{"formula": "monoclinic Pb7S3Se3Te", "sg": "Cm", "xc": "EV93", "theoretical widest gap near the Fermi level [eV]": 0.793, "theoretical gap between filled and empty levels [eV]": 0.793}
{"formula": "Mg2Ge3O8", "sg": "P63mc", "case": "neutral Mg vacancy (6-fold site), 26-atom cell", "xc": "DFT (r2SCAN)", "theoretical widest gap near the Fermi level [eV]": 3.090, "theoretical gap between filled and empty levels [eV]": 0.000}
{"formula": "LiYF4", "sg": "I41/a", "case": "neutral Li-on-Y antisite, 24-atom cell", "xc": "GW (G0W0@r²SCAN)", "remark": "doubtful: the cell, or its vacuum, may be too small for this result", "theoretical widest gap near the Fermi level [eV]": 5.737, "theoretical gap between filled and empty levels [eV]": 4.663, "experiment": "undoped LiYF4 (scheelite, I41/a): band gap = 10.3 eV (single crystal)"}
{"formula": "orthorhombic BaScCuTe3", "sg": "Cmcm", "xc": "HISS", "theoretical widest gap near the Fermi level [eV]": 1.157, "theoretical gap between filled and empty levels [eV]": 1.157}
{"formula": "Tl2MnSnCl6", "sg": "R-3", "case": "In substituting for Mn, 1 in 4", "xc": "DFT (r2SCAN)", "remark": "not the ground state; doubtful: the moment doesn't fit the electron count, so bands are partly filled on this k-mesh", "theoretical widest gap near the Fermi level [eV]": 0.772, "theoretical gap between filled and empty levels [eV]": 0.000}
{"formula": "r-boron nitride", "sg": "R3m", "xc": "hybrid DFT (HSE06)", "theoretical widest gap near the Fermi level [eV]": 5.419, "theoretical gap between filled and empty levels [eV]": 5.419, "experiment": "optical gap = 5.95 eV (3-layer polytype, 8 K, micro-photoluminescence)"}
{"formula": "monoclinic InGa4Al3N8", "sg": "Pm", "case": "O at the N position (site 3 of 8), on 1 of 16 sublattice sites", "xc": "DFT (PBEsol)", "theoretical widest gap near the Fermi level [eV]": 1.457, "theoretical gap between filled and empty levels [eV]": 0.000}
{"formula": "tetragonal MgBeSn2P4", "sg": "I-4", "case": "Zn at the Mg position, on 1 of 4 sublattice sites", "xc": "DD-RSH-CAM", "theoretical widest gap near the Fermi level [eV]": 1.880, "theoretical gap between filled and empty levels [eV]": 1.880}